Li2ZnNbO4 (space group P-6m2); DFT (PBE); formation energy: -2.04 eV/atom
CsGeFI$_{2}$ (space group P4/mmm); PET-MAD-S 1.6 (machine-learned potential); volume: 33.2 Å³/atom
caesium silver antimony chloride double perovskite (space group Fm$\bar{3}$m); DFT (PBEsol); lattice constant a: 10.57 Å; density: 3.987 g/cm³; mean distance to the nearest neighbour: 2.859 Å; shortest distance from Sb to its first shell of neighbours: 2.639 Å; longest distance from Sb to its first shell of neighbours: 2.639 Å; vs experiment: a = 10.713 Å (powder X-ray diffraction)
rutile germanium oxide; PBE+D3(BJ); computed smallest direct gap: 1.019 eV; vs experiment: band gap = 4.68 eV (rutile, 10 K, optical absorption)